formula  space group  system  theory  remark  ω_max(Γ) [cm^-1]  experiment
Ba₂O₆SnTi  Fm-3m, No. 225  under biaxial strain of +2.4% in the (001) plane  rigid-ion Morse (force field)  without LO-TO splitting  777  -
ZrSiC2  P3m1  -  PET-OMat-S (machine-learned potential)  without LO-TO splitting  831  -
gallium(II) selenide  C2/m, No. 12  -  optB88-vdW  without LO-TO splitting  289  GaSe (ε, P-6m2): highest zone-centre phonon 308 cm⁻¹ (298 K, A1' mode, Raman)
bismuth(III) telluride  R-3m, No. 166  -  GFN1-xTB (tight binding)  without LO-TO splitting  175  highest zone-centre phonon 137.6 cm⁻¹ (4 K, Raman scattering)
B1 lithium chloride  -  under biaxial strain of -2% in the (110) plane  LDA  without LO-TO splitting  277  LiCl (Fm-3m): highest zone-centre phonon 201 cm⁻¹ (film, far-infrared transmission)
AlHfPd  F-43m, No. 216  fixed HfAuAl cell  PBEsol  without LO-TO splitting  230  -
Pt₃S₄Sn  Pmmm, No. 47  -  PET-OMAD-S (machine-learned potential)  without LO-TO splitting  447  -
HfZrC2  P4/mmm  -  PBE  without LO-TO splitting  549  -